DFT results

The (10-10) surface plane of Ga3NiY3Si2 in P-62m (5.9 Å thick layer) was studied in hybrid DFT (HSE06) (remark: doubtful: it includes the strain energy of another functional's geometry), where its surface energy γ equals 1.18 J/m^2.
In8P3As2Sb3 in Cm was studied in r2SCAN-L, where its calculated energy gap between occupied and unoccupied states equals 0.000 eV.
Within DFT (r2SCAN), the W_Nb defect in NbB2 in P-3m1 (1/18 substitution) is found to have a length of lattice vector a of 3.097 Å, a c of 3.323 Å, a mean distance between the dopant and its 12 nearest neighbours of 2.432 Å and a ΔV_atom/V_atom of -0.344 %.
The neutral V_Al defect (site 3 of 3) in Al4Pd3PtCa2 in P-4m2 (30-atom simulation cell, with respect to the elemental phases) was studied in DFT (r2SCAN), where its defect formation energy equals 1.76 eV.
Within hybrid DFT (HSE06), the Pd_Se defect (site 1 of 2) in γ-InSe in R3m (Pd doping level: 25%) is found to have a calculated largest Eg near the Fermi energy of 0.231 eV and a calculated energy gap between occupied and unoccupied states of 0.231 eV. Experiment gives undoped InSe (R3m) a band gap of 1.26 eV (300 K, Photoluminescence).
Within PBEsol+DMFT, the neutral V_O defect (site 1 of 3) in NiSiO3 in C2/c (40-atom simulation cell) is found to have a maximum PM-phase persistent d-shell moment of 1.896 Bohr magnetons and a maximum instantaneous local moment of a d shell of 1.923 Bohr magnetons.
ZnSrO2 in P3_121 was studied in DFT-PBEsol, where its elastic-constant Debye temperature TD equals 331.8 K.
SnInTe in R-3m was studied in PET-OMAD-S+D3(BJ) (machine-learned potential), where its E_f equals -0.12 eV atom⁻¹.
Within DFT (r2SCAN), the (110) surface plane of AgTi2Zr3 in P4/mmm (6.5 Å thick layer) is found to have a surface energy γ of 1.68 J/m^2.
Zr2TaTe6 in C2/m was studied in rVV10, where its E_f equals -0.61 eV atom⁻¹.
The (001) surface plane of LiO in Pnma (6.2 Å thick layer) was studied in hybrid DFT (HSE06), where its valence band maximum below the vacuum level equals 4.88 eV.
Zn3MgS2Te2 in Pm was studied in DFT-PBEsol (remark: doubtful), where its static dielectric constant equals 10.5.
The (10-10) surface plane of SnCo in P6_3/mmc (6.7 Å thick layer) was studied in DFT (r2SCAN), where its average nearest-neighbour interatomic distance equals 2.462 Å, its z_max − z_min of the slab's atomic positions equals 4.984 Å and its minimum interatomic distance equals 2.380 Å.
Within hybrid DFT (HSE06), SnBeRu4Cr2 in P4/mmm is found to have a net magnetization of 0.36 μ_B/atom.
The (100) surface of Au6Sn3Bi in Cmc21 (9.3 Å film) was studied in HISS (remark: doubtful: it includes the strain energy of another functional's geometry), where its surface energy γ equals 0.42 J/m^2.
A (0001) thin film of Co5Ru2 (≈14-Å-thick layer, film plane {111} in the underlying cubic frame, outermost Ru exchanged for Ir) was studied in DFT (LDA), where its net magnetization equals 1.24 μ_B/atom.
The (001) surface plane of CuAg6Au5 in Immm (18.1 Å thick layer) was studied in DFT (r2SCAN), where its surface energy γ equals 0.99 J/m^2.
La4Zn2O in I4/mmm was studied in HSE12, where its electronic density of states near the Fermi level (within about 0.2 eV) equals 0.213 states/eV per atom.
Within EV93, a neutral Ca vacancy in Sr3CaZn2 in P4/mmm (24-atom cell) is found to have an electronic density of states near the Fermi level (within about 0.4 eV) of 0.917 states/eV per atom.
Within DFT-PBEsol, Ni2MgCa2O6 in Amm2 (remark: doubtful: the cell and its end members may not have kept one structure) is found to have a mixing energy relative to Ca3Ni2O6 and Mg3Ni2O6 in the I4/mmm structure of 1.307 meV atom⁻¹.
The (100) surface plane of CoFeLaB2 in I-4m2 (7.3 Å thick layer) was studied in DFT (r2SCAN), where its workfunction equals 3.85 eV.
The neutral Sb_In defect (site 3 of 3) in AlGaIn2Sb4 in P-4m2 (32-atom simulation cell) was studied in DFT (r2SCAN), where its total magnetic moment per cell equals 0.000 Bohr magnetons and its largest single-site spin moment (m_max) equals 0.000 Bohr magnetons.
BiKO2 in C2/c was studied in MACE-MPA-0 (machine-learned potential), where its volume per atom equals 20.4 A^3/atom. Experimentally, it has a volume of 18.92 Å³/atom (diffraction).
Within PET-MAD-S 1.6 (machine-learned potential), MgPb4Se5 in I4 is found to have an E_f of -0.81 eV atom⁻¹.
The neutral Li_i defect in RuScSr2O6 in R-3 (30-atom simulation cell) was studied in DFT (r2SCAN) (remark: not the ground state), where its max. displacement of host atoms equals 0.453 Å.
Pd2SrBaP2 in P-3m1 was studied in r2SCAN+SOC, where its E_f equals -1.10 eV atom⁻¹.
Within r2SCAN+SOC, Al substituting for Zn (site 3 of 6) in Mg2Zn6S5Se3 in P3m1 (1 in 18) is found to have a calculated largest Eg near the Fermi energy of 1.888 eV and a calculated energy gap between occupied and unoccupied states of 0.000 eV.
Within r2SCAN+SOC, the Si_Sn defect (site 3 of 3) in Sn7Ru5 in I4mm (1/21 substitution) (remark: doubtful: it includes the strain energy of another functional's geometry) is found to have a substitution energy of -0.08 eV.
A neutral H interstitial in Cu6InSi in Pmm2 (32-atom cell) was studied in r2SCAN+D3(BJ)-ATM, where its electronic density of states near the Fermi level (within about 0.4 eV) equals 0.255 states/eV per atom.
Within HISS, the (001) surface plane of VWO4 in P-42_1m (11.1 Å thick layer) is found to have a largest single-site spin moment (m_max) of 1.932 Bohr magnetons.
The (001) surface plane of Pb2SSe in P4/nmm (12.3 Å thick layer) was studied in hybrid DFT (HSE06), where its calculated smallest direct gap equals 1.565 eV. Experiment gives bulk PbS0.5Se0.5 (alloy, Fm-3m) a band gap of 0.33 eV (300 K).
Within hybrid DFT (HSE06), Rh3Sr2Sb4 in Fmmm is found to have an electronic density of states near the Fermi level (within about 0.2 eV) of 0.502 states/eV per atom.